First-principles data

Formula, Symmetry, Theory, V/N [A^3/atom], measured
rock-salt SnSe, Fm-3m, r²SCAN+rVV10, 27, volume = 27.27 Å³/atom (diffraction)